DFT results

ScAuAg (100) (P4/nmm), thickness t = 3.5 Å; GGA-PBEsol; D(E) averaged from about 0.2 eV below to about 0.2 eV above E_F 0.875 states/eV per atom
TaNbMoMn (110) (P4mm), thickness t = 6.6 Å; r2SCAN+rVV10 (remark: doubtful); spin polarization near the Fermi level -27.92 %
InGa3Se2S2 (P-3m1), substitutional Ge on the Ga site (next to 1 Ga and 3 Se), site fraction 1/18; r2SCANh; computed HOMO-LUMO gap 0.129 eV; largest on-site spin moment 0.135 μ_B
MgInVCl6 (P312); PET-OMat-S (machine-learned potential); lowest optical phonon frequency at Γ (imaginary shown as negative) 40.55 cm⁻¹
Hf3B2Bi (P63/mmc); HSE03 (remark: doubtful); D(E) averaged from about 0.4 eV below to about 0.4 eV above E_F 0.332 states/eV per atom
Sc2HfIn3 (P4/mmm), (101) surface, 12.2 Å film; GGA-PBEsol; γ_surf 1.42 J/m^2
YSiO (R-3m), neutral vacant Si site, 24-atom supercell; r²SCAN (remark: doubtful); total spin magnetic moment of the cell 0.222 μ_B; largest on-site spin moment 0.015 μ_B
Sc3GaO (P63/mmc), substitutional Al on the Ga site, site fraction 1/6; r²SCAN; D(E) averaged from about 0.4 eV below to about 0.4 eV above E_F 0.772 states/eV per atom
MgIrP (Pnma), substitutional Zn on the Mg site, site fraction 1/8; r²SCAN; D(E) averaged from about 0.4 eV below to about 0.4 eV above E_F 0.292 states/eV per atom
α-Zn3V2O8, substitutional Re on the Zn site (site 2 of 2), site fraction 1/6; HSE (remark: doubtful); computed width of the largest electronic gap close to E_F 1.408 eV; computed HOMO-LUMO gap 1.202 eV; total spin magnetic moment of the cell 1 μ_B; largest on-site spin moment 2.278 μ_B [measured: undoped Zn3V2O8 (Cmce): band gap 2.96 eV (powder, UV-vis absorption edge with integrating sphere)]
Cd3ZnS3Se (Cm), In substituting for Zn, 1 in 4; SevenNet-l3i5 (machine-learned potential); substitutional energy 0.29 eV
BaIn2O4 (P21/m), substitutional Tl on the In site (site 1 of 2), site fraction 1/8; PBE0; computed width of the largest electronic gap close to E_F 3.961 eV; computed HOMO-LUMO gap 3.961 eV [measured: undoped BaIn2O4 (monoclinic, P21/c): band gap 2.8 eV (powder, diffuse reflectance)]